Simulation summary

AlSBr (space group C2/m, No. 12) by r2SCAN+rVV10 → calculated widest gap near the Fermi level 3.695 eV, calculated gap between filled and empty levels 3.695 eV
hafnium molybdate, neutral missing O atom (V_{O}) (2-fold site) in a sheet, periodic cell with 33 atoms by HSE06 → calculated widest gap near the Fermi level 2.710 eV, calculated gap between filled and empty levels 2.070 eV
MgSb₂F₈, neutral missing F atom (V_{F}) (site 3 of 3) in a sheet, periodic cell with 33 atoms by r2SCAN+D3(BJ)-ATM → calculated widest gap near the Fermi level 2.291 eV, calculated gap between filled and empty levels 1.412 eV
KNa₂Au₃P₂ (space group R3̄m, No. 166), neutral missing P atom (V_{P}), periodic cell with 32 atoms by PBEsol → calculated widest gap near the Fermi level 0.228 eV, calculated gap between filled and empty levels 0.000 eV
Mo₂S₃Te (space group C2/m, No. 12), neutral missing Mo atom (V_{Mo}) (next to 4 S and 2 Te), periodic cell with 24 atoms by r2SCAN50 (remark: doubtful) → calculated widest gap near the Fermi level 2.288 eV, calculated gap between filled and empty levels 2.288 eV
Cd₄AsSe₂I (space group I4̄2m, No. 121), neutral missing Cd atom (V_{Cd}), periodic cell with 32 atoms by HSE06 → calculated widest gap near the Fermi level 1.061 eV, calculated gap between filled and empty levels 0.000 eV
K₄AgAuP₂ (space group C2/m, No. 12), neutral P-on-Ag antisite (P_{Ag}), periodic cell with 32 atoms by HSE06 → calculated widest gap near the Fermi level 1.358 eV, calculated gap between filled and empty levels 1.358 eV
Sr-åkermanite (strontium magnesium disilicate) (space group P4̄2₁m, No. 113) by DD-r2SCANH → calculated widest gap near the Fermi level 8.437 eV, calculated gap between filled and empty levels 8.437 eV [expt.: optical gap 7.29 eV (powder, 10 K, host exciton peak in synchrotron VUV excitation spectrum)]